We ran HISS on As2Na2Th(10-11) (P-3m1, No. 164) (6.9 Å thick) and found that its CBM depth below vacuum is 2.5 eV.
We ran LDA+SOC on Pb2SSe2Sn2Te (Amm2, No. 38) (remark: doubtful: it includes the strain energy of another functional's geometry) and found that its enthalpy of mixing ΔH_mix from the Amm2 end members Pb2Sn2S3Te and Pb2Sn2Se3Te is 4.533 meV/atom.
When C3Hf2Zr(110) (I4/mmm, No. 139) (4.6 Å thick) is calculated with vdW-DF3-opt2 (remark: doubtful: it includes the strain energy of another functional's geometry), the surface energy σ is 2.1 J/m2.
We ran r2SCAN meta-GGA on neutral scandium on the aluminum site in Al4Fe2Sc (I4/mmm, No. 139) (28-atom supercell) and found that its average outward breathing displacement of the defect's nearest neighbours is 0.079 Å and its maximum atomic displacement in the host lattice is 0.192 Å.
We ran r2SCAN meta-GGA on C2Hf2Ti(010) (C2/m, No. 12) (9.2 Å thick) and found that its electronic density of states near the Fermi level (within about 0.2 eV) is 0.327 states/eV per atom.
We ran HSE06 hybrid DFT on Gd substituting for V in zircon-type LuVO4 (I41/amd) (1 in 6) (remark: doubtful) and found that its calculated largest eigenvalue gap in the neighborhood of the Fermi level is 1.566 eV. In experiments on undoped LuVO4 (I41/amd), the band gap is 3.76 eV (optical absorption).
When ordered Ga0.5In0.5As(110) (Pmc21, No. 26) (3.6 Å thick) is calculated with r2SCAN meta-GGA, the surface energy σ is 0.4 J/m2.
When a neutral C-on-N antisite in HgFeC4N4S4 (I-4) (28-atom cell) is calculated with r2SCAN meta-GGA, the electronic density of states near the Fermi level (within about 0.4 eV) is 0.139 states/eV per atom, the spin polarization near the Fermi level is -99.68 %, the net magnetic moment of the simulation cell (spin only) is 8.999 Bohr magnetons and the largest atomic spin magnetic moment is 3.713 Bohr magnetons.
We ran HSE06 hybrid DFT on double perovskite CuO6Sr2W(100) (10.7 Å thick) and found that its CBM depth below vacuum is 4.3 eV.
We ran PET-MAD-S 1.6 (machine-learned potential) on Mo10Ta(110) (C2/m, No. 12) (8.3 Å thick) and found that its surface energy σ is 3.3 J/m2.
We ran r2SCAN+rVV10 on Co substituting for Pd in Nb2MnPd (P4/mmm) (1 in 8) and found that its electronic density of states near the Fermi level (within about 0.4 eV) is 0.727 states/eV per atom.
We ran HSE06 hybrid DFT on a neutral Al vacancy in BeGaAlSe4 (I-4) (56-atom cell) and found that its calculated largest eigenvalue gap in the neighborhood of the Fermi level is 1.677 eV, its calculated occupied-unoccupied gap is 0.588 eV, its net magnetic moment of the simulation cell (spin only) is 3 Bohr magnetons and its largest atomic spin magnetic moment is 0.362 Bohr magnetons.
We ran SevenNet-0 (machine-learned potential) on the (100) surface of LaInO (P4/nmm) (8.1 Å film) and found that its surface energy σ is 0.5 J/m2.
We ran GGA-PBEsol on IrRh3P8 (P1) and found that its strong-absorption onset (α = 10 μm⁻¹) is 1.389 eV, its R(589 nm) is 47.10 %, its RI at 589 nm is 4.995, its optical extinction coefficient at a wavelength of 589 nm is 1.352, its RI at 193 nm is 1.779 and its optical extinction coefficient at a wavelength of 193 nm is 2.361.
We ran r2SCAN meta-GGA on arsenic on the tellurium site in Cd4HgSeTe4 (I-4, No. 82) (1 out of 12) and found that its ΔE_sub is 1.5 eV.
When O3VZn(010) (Cmcm, No. 63) (20.3 Å thick) is calculated with GGA-PBEsol, the magnetization M is 0.2 μB/atom.
We ran optB88-vdW on an ultrathin sheet of Br2CY2 (R-3m, No. 166) (2-layer-thick film) and found that its valence band maximum below the vacuum level is 6.1 eV.
When IrTi2Zr (Ama2, No. 40) is calculated with PET-OMat-S (machine-learned potential) (remark: doubtful: the cell is unstable against strain in DFT), the bulk modulus K is 155 GPa.
When a neutral titanium monovacancy in AlFe2Ti (P4/mmm, No. 123) (32-atom supercell) is calculated with PBEsol+DMFT, the largest screened d-shell local moment in the paramagnetic phase is 1.085 Bohr magnetons and the maximum short-time (τ = 0) d-shell moment is 2.005 Bohr magnetons.
We ran r2SCAN meta-GGA on neutral silicon on the iron site in CaFe2PSi (I4mm, No. 107) (25-atom supercell) and found that its average outward breathing displacement of the defect's nearest neighbours is 0.157 Å and its maximum atomic displacement in the host lattice is 0.175 Å.
When neutral vanadium on the molybdenum site in AuMoV2 (P4/mmm, No. 123) (supercell size: 32 atoms, reference: pure elements) is calculated with GGA-PBEsol, the E_form is 0.0 eV.
We ran HSE06 hybrid DFT on neutral tantalum on the aluminum site in Al2C4Ta5Ti (P-3m1, No. 164) (48-atom supercell) and found that its electronic density of states near the Fermi level (within about 0.4 eV) is 0.224 states/eV per atom.
When Co2Ni3Pd2(110) (Imm2, No. 44) (10.4 Å thick) is calculated with GGA-PBEsol, the surface energy σ is 2.0 J/m2.
We ran r2SCAN meta-GGA on A15 PdV3 and found that its electronic density of states near the Fermi level (within about 0.4 eV) is 1.269 states/eV per atom.